Simulation summary

Within PBE+D4, tetragonal HgNa₂F₄ (I4/mmm) (under 2 GPa) is found to have a calculated smallest direct gap of 3.188 eV.
Within GLLB-SC, Ca2SbF (R-3m) is found to have a calculated smallest direct gap of 2.364 eV.
monoclinic AlBN₂ (Cm) was studied in HSE06@PBE, where its calculated smallest direct gap equals 4.056 eV.
cubic caesium calcium bromide was studied in HSE, where its calculated smallest direct gap equals 5.754 eV.
Within GW (G₀W₀@PBE), tetragonal carbon (P4₃2₁2) is found to have a calculated smallest direct gap of 6.907 eV. When C (diamond) is measured, the smallest direct gap is 7.3 eV (E0' transition).
tetragonal zinc aluminum selenide (I4̄) was studied in GGA-PBE, where its calculated smallest direct gap equals 2.140 eV. Experiment gives it a band gap of 3.68 eV (single crystal, 10 K, direct, from A exciton series limit, E||c, excitonic reflection spectra).
An isolated sheet of cadmium(II) selenide was studied in HSE, where its calculated smallest direct gap equals 2.354 eV.
B1 calcium sulphide was studied in HSE06@PBE, where its calculated smallest direct gap equals 4.417 eV. When it is measured, the smallest direct gap is 5.3 eV.
HgZnTe2 (P-4m2) was studied in TPSS (remark: doubtful: the gap is so narrow that the bands may be crossed or inverted), where its calculated smallest direct gap equals 0.119 eV.
orthorhombic indium(II) telluride (Pnnm) was studied in mBJ (remark: doubtful: the gap is so narrow that the bands may be crossed or inverted), where its calculated smallest direct gap equals 1.031 eV. Experimentally, InTe (I4/mcm) has a band gap of 0.22 eV (polycrystal, optical absorption).
Within GGA-PBE, rhombohedral ordered Sc₀.₅In₀.₅N (R3̄m) (+2% biaxial strain in (0001), no Poisson relaxation) is found to have a calculated smallest direct gap of 1.901 eV.
wurtzite InN (P63mc) was studied in PBE0, where its calculated smallest direct gap equals 1.416 eV. As measured, InN (P63mc) has a band gap of 0.7 eV (wurtzite, 298 K, approximate).
Ta2O5 (Pmm2) (-0.5% uniaxial strain along [100]) was studied in GGA-PBEsol, where its calculated smallest direct gap equals 2.549 eV. Experimentally, unstrained Ta2O5 (Amm2) has a band gap of 4.0 eV (powder, diffuse reflectance).
Within r²SCAN, monoclinic Ti₃GeO₈ (Cm) is found to have a calculated smallest direct gap of 3.326 eV.
3C-aluminium nitride was studied in B3LYP, where its calculated smallest direct gap equals 5.957 eV. Experiment gives AlN (F-43m) a smallest direct gap of 5.93 eV (film, spectroscopic ellipsometry).
Ruddlesden–Popper Ta₂SrLi₂O₇ (I4/mmm) (+2.4% biaxial strain in (001), no Poisson relaxation) was studied in HSE03, where its calculated smallest direct gap equals 3.805 eV. Experimentally, Ta2SrLi2O7 (Cmcm) has an optical gap of 3.9 eV (roughly, at an unstated temperature, by diffuse reflectance, on a powder).
Within GFN1-xTB (tight binding), InB7N8 (Cmm2) (at 2 GPa) is found to have a calculated smallest direct gap of 2.524 eV.
Within GGA-PBE, sinoite (disilicon dinitride oxide) (+2% [100] uniaxial strain) is found to have a calculated smallest direct gap of 4.734 eV.
Within GGA-PBEsol, rhombohedral ordered In₀.₅Al₀.₅As₀.₅Sb₀.₅ (R3m) (remark: doubtful: the gap is so narrow that the bands may be crossed or inverted) is found to have a calculated smallest direct gap of 0.079 eV.
rhombohedral BiSbS₃ (R3m) was studied in DFT-LDA, where its calculated smallest direct gap equals 0.275 eV.
Within HSE, Janus SnSSe ((0001)-plane biaxial strain: -0.5%) is found to have a calculated smallest direct gap of 1.983 eV.
Within GGA-PBEsol, tetragonal silicon dioxide (I4̄m2) ((100)-plane biaxial strain: -1.5%) is found to have a calculated smallest direct gap of 5.740 eV. Measurements on unstrained SiO2 (P42/mnm) find an optical gap of 8.75 eV (single crystal, 290 K, optical absorption threshold).
Within GGA-PBE, MgCd2ZnO4 (P3m1) (+2.4% biaxial strain in the (10-10) plane) is found to have a calculated smallest direct gap of 0.170 eV.
Within GGA-PBEsol, orthorhombic Pb₂MgSe₂Te (Imm2) ((010)-plane biaxial strain: +0.75%) is found to have a calculated smallest direct gap of 0.762 eV.